Formula	Symmetry	Functional	Volume per atom [Å³/atom]	experiment
LiBaTaS4	I-4	r2SCAN meta-GGA	27.3	-
Ni2Ta5Ge3	P4/mbm	r2SCAN meta-GGA	15.4	-
NiHfSi	Pnma	DFT (PBEsol)	14.2	-
HfCs2Se2S	Cmcm	r2SCAN meta-GGA	36.7	-
CrFeCsO4	P63	r2SCAN meta-GGA	18.2	-
Hf2LuNaO6	Pmc21	r2SCAN+rVV10	12.2	-
strontium zinc tungstate (Sr2ZnWO6)	C2/m	HSE06 hybrid DFT	12.5	Sr2ZnWO6 (Fm-3m): volume = 12.59 Å³/atom (diffraction)
Ge3As2Te3	R3m	r2SCAN+D4	26.6	-
Cr2Ca2Si2C	I4/mmm	r2SCAN meta-GGA	17.3	-
Ti2CuNaO6	Cmmm	r2SCAN meta-GGA	10.7	-
potassium bromate (KBrO3)	R3m	r2SCAN+rVV10	16.2	volume = 16.95 Å³/atom (diffraction)
BiNiSe	P213	r2SCAN meta-GGA	20.0	-